Calculated properties

With DFT-HSE06, we obtain for an isolated sheet of SnO2 (+2% uniaxial strain in its plane, at right angles to a shortest lattice vector) a computed lowest direct band-gap energy E_dir of 4.864 eV. When unstrained MgTe (β, wurtzite, P63mc) is measured, the band gap is 3.49 eV (direct). Calculations on wurtzite MgTe (#186) (+1% biaxial strain in the (0001) plane) with DFT-HSE06 yield a computed lowest direct band-gap energy E_dir of 3.016 eV. With PBE0+D3(BJ)-ATM, we obtain for Ga2ScAlO6 (P1) (+1.5% biaxial strain in the (100) plane, other dimensions held) a computed lowest direct band-gap energy E_dir of 5.596 eV. Calculations on Na2TaNbO6 (#146) with HSE06@PBE yield a computed lowest direct band-gap energy E_dir of 6.246 eV. Experiment gives BaSnO3 (Pm-3m) a smallest direct gap of 3.1 eV (cubic perovskite, single crystal, optical transmission). With DFT-PBE, we obtain for cubic BaSnO3 (#221) a computed lowest direct band-gap energy E_dir of 0.844 eV. With DFT (LDA), we obtain for GeSi3O8 (#10) a computed lowest direct band-gap energy E_dir of 3.641 eV. With HSE06@PBE, we obtain for GaAlN2 (P3m1) (-1% biaxial strain in the (0001) plane) a computed lowest direct band-gap energy E_dir of 3.936 eV. With DFT-PBE, we obtain for AgLiTaNbO6 (#146) (+2% uniaxial strain along [0001], other dimensions held) a computed lowest direct band-gap energy E_dir of 2.375 eV. With B3LYP, we obtain for TiSn3O8 (I-42m) a computed lowest direct band-gap energy E_dir of 3.583 eV. Calculations on HfZrO4 (Cmmm) with WC yield a computed lowest direct band-gap energy E_dir of 3.636 eV. When Zn2SiO4 (willemite, R-3) is measured, the band gap is 5.4 eV. Calculations on Zn2SiO4 (Fd-3m) with DFT-PBEsol yield a computed lowest direct band-gap energy E_dir of 2.500 eV. Experiment gives AlP (F-43m) a smallest direct gap of 3.6 eV (298 K). With DFT-HSE06, we obtain for wurtzite AlP a computed lowest direct band-gap energy E_dir of 3.235 eV. Calculations on Al8Se5S3 (#156) with PBE+D3 yield a computed lowest direct band-gap energy E_dir of 2.329 eV. In experiments on MgSiN2 (Pna21), the smallest direct gap is 6.35 eV (film, optical transmittance). With HSE06@PBE, we obtain for chalcopyrite MgSiN2 (-3.6% biaxial strain in the (001) plane, other dimensions held) a computed lowest direct band-gap energy E_dir of 5.096 eV. Calculations on GeSiO4 (#65) with revPBE yield a computed lowest direct band-gap energy E_dir of 3.200 eV. With HSEsol, we obtain for an isolated sheet of In2GaAl3S9 a computed lowest direct band-gap energy E_dir of 2.509 eV.